At the transition-state theory on r2SCAN+rVV10 level, the reaction N-H* + MoCl5 → N-MoCl4* + HCl at a full inhibitor layer of acetic acid (bound by AcOH + NH2* → C2H3O2* + NH3; 4.3 per nm²), less one molecule per cell, on amorphous Si3N4, surface groups: 4.3 NH2/nm² + 4.3 NH/nm² (1.16 nm² surface unit cell, gas-phase pressure of 10 Pa) (remark: not checked against measurements; its edge-sharing tetrahedra may be unusually reactive; one patch of a glass that a learned potential made; the by-product is still bonded; the slab has a lower form; with estimated vibrations) shows a Arrhenius activation energy of desorption of the gaseous product (400 °C) of 0.60 eV, a log10 of the prefactor of desorption of the gaseous product in s⁻¹ (400 °C) of 16.0 and a log10 of the rate constant of desorption of the gaseous product in s⁻¹ (400 °C) of 11.5.
At the r²SCAN level, LuPb3 (Pm-3m) shows a lattice constant a of 4.827 Å. Experiment gives LuPb3 (Pm-3m) a = 4.786 Å (powder, diffraction).